[r2SCAN] SiSn [P63mc, #186], (0001)-plane biaxial strain: -1%: theoretical E_g (direct) = 0.820 eV
[PBEsol] InGa4P5 [R3m, #160]: theoretical E_g (direct) = 1.097 eV
[HSE06] Ge3Si5 [P-4m2, #115]: theoretical E_g (direct) = 1.176 eV
[HSE06] LaAl2GaN4 [Pmm2, #25]: theoretical E_g (direct) = 2.678 eV
[PBEsol] Cs3RbTe2 [P-4m2]: theoretical E_g (direct) = 1.857 eV
[evGW0@r2SCAN] BaYF5 [P4/mmm, #123]: theoretical E_g (direct) = 10.55 eV
[HSE06] Cs2SiS3 [C2/m], -2.25% uniaxial strain along [010]: theoretical E_g (direct) = 4.063 eV
[HSE06] CaAlSnH [P3m1, #156]: theoretical E_g (direct) = 1.698 eV, hole effective mass m_h* harmonically averaged over directions = 0.170 mₑ
[HISS] CGe2Si5 [I-42m, #121], shear strain of +0.75% between the [110] and [001] directions: theoretical E_g (direct) = 1.177 eV, energy difference ΔE with respect to the unstrained lattice = 0.328 meV per atom, τ = 0.807 GPa
[HSE06] ScRhTe [F-43m, #216]: theoretical E_g (direct) = 1.067 eV
[HSE06] Si2CSn [Fmm2, #42], +3% biaxial strain in (010), no Poisson relaxation: theoretical E_g (direct) = 0.291 eV, energy difference ΔE with respect to the unstrained lattice = 26.48 meV per atom, mean in-plane stress σ_∥ (positive = tensile) = 7.119 GPa
[mBEEF] chalcopyrite cadmium silicon arsenide, (100)-plane biaxial strain: +1%: theoretical E_g (direct) = 1.115 eV [experiment: unstrained CdSiAs2 (chalcopyrite, I-42d): band gap = 1.55 eV]
[HSE06] LiAgGa2S4 [I-42m, #121], (001)-plane biaxial strain: +1.2%: theoretical E_g (direct) = 2.486 eV, energy difference ΔE with respect to the unstrained lattice = 1.657 meV per atom, mean in-plane stress σ_∥ (positive = tensile) = 1.054 GPa
[HISS] Cd4Se2STe [Pm, #6]: theoretical E_g (direct) = 1.527 eV
[PBEsol] CaGeF6 [Fm-3m, #225]: theoretical E_g (direct) = 6.243 eV
[M06-SX] Mg4Bi2AsPO12 [Amm2, #38]: theoretical E_g (direct) = 5.352 eV
[HSE06] CdHg4S4Se [R3m, #160]: theoretical E_g (direct) = 0.542 eV
[r2SCANh] γ-indium monoselenide [R3m, #160], (0001)-plane biaxial strain: +1.2%: theoretical E_g (direct) = 0.996 eV [experiment: unstrained InSe (rhombohedral, R3m): smallest direct gap = 1.35 eV]
[AK13] ZrHf2SSe5 [P3m1, #156], uniaxial strain ε = -1.5% along [11-20]: theoretical E_g (direct) = 1.210 eV
[LDA] scandium niobate (ScNbO4) [C2/m, #12], (001)-plane biaxial strain: +0.8%: theoretical E_g (direct) = 3.704 eV [experiment: unstrained ScNbO4 (monoclinic wolframite-type, P2/c): band gap = 4.8 eV (powder, UV-vis diffuse reflectance)]
[HSE06] Li2ScBS4 [I-4, #82]: theoretical E_g (direct) = 3.862 eV
[HSE06] MgHfF6 [Fm-3m, #225]: theoretical E_g (direct) = 9.731 eV
[r2SCAN] AgVF6 [C2/m], +2% uniaxial strain along [010], other dimensions held: theoretical E_g (direct) = 1.223 eV
[PBEsol+SOC] Sc2AlN3 [Pmmm, #47]: theoretical E_g (direct) = 0.310 eV